Computed values

Crystal; Symmetry; Case; Method; Result; measured
tetragonal Ca2AgAl7; P4mm; neutral C interstitial defect (C_i), 40-atom cell, chemical potentials of the pure elements; r2SCAN meta-GGA; defect formation energy 2.3 eV; -
monoclinic La2Pt2Ge3; P21/m; As dopant on a Ge site (AsGe) (3-fold site), 1 out of 12; HSE06 hybrid DFT; density of electronic states g(E) within roughly 0.4 eV on either side of the Fermi level 0.293 states/eV per atom; -
monoclinic CdSn5Se6; C2/m; neutral Se on the Sn site (SeSn) (site 3 of 3), 36-atom cell, chemical potentials of the pure elements; MACE-MPA-0 (machine-learned potential); defect formation energy 1.1 eV; -
Ag2HgSiSe2Te2; C2; Cu substituting for Hg, 1 in 4; r2SCAN meta-GGA; "unit cell dimension a 13.67 Å; b 6.000 Å; c 5.985 Å; average bond length at the dopant site (4 nearest neighbors) 2.564 Å; change in cell volume per atom -2.102 %"; -
tetragonal SrPt2ZnIn; I-4m2; neutral vacancy on the Pt sublattice (VPt), 25-atom cell, chemical potentials of the pure elements; GGA-PBEsol; defect formation energy 1.5 eV; -
rhombohedral Ti3TaC2N2(11-20); R-3m; d_slab = 4.6 Å; rev-vdW-DF2; theoretical bandgap 0.0 eV; -
orthorhombic Cr2WMoC4; Pmm2; neutral Mo on the W site (MoW), supercell of 32 atoms; r2SCAN meta-GGA; "average outward displacement of the defect's nearest neighbors 0.003 Å; largest displacement magnitude among host-lattice atoms 0.005 Å"; -
orthorhombic potassium difluorophosphate; Pnma; -; HSE06 hybrid DFT; "unit cell dimension a 8.118 Å; b 6.213 Å; c 7.832 Å"; a = 8.039, b = 6.205, c = 7.635 Å (X-ray diffraction, on the paper's own axes)